Computed values

Task: estimate the DFT-r2SCAN result for Zr3Co2RhGa3 [P-62m].
Answer: NN Rh–Ga separation 2.56 Å, NN Co–Ga separation 2.58 Å and NN Zr–Co separation 2.72 Å

Task: estimate the DFT-r2SCAN result for matlockite-type SrBrF [P4/nmm].
Answer: elastic shear modulus 23.0 GPa, Young's modulus E 58.3 GPa, Poisson's ratio ν 0.27, calculated density 4.70 g/cm³, hydrostatic bulk modulus 40.1 GPa and Ranganathan–Ostoja-Starzewski anisotropy index 1.3
In the lab, it shows a bulk modulus of 52 GPa.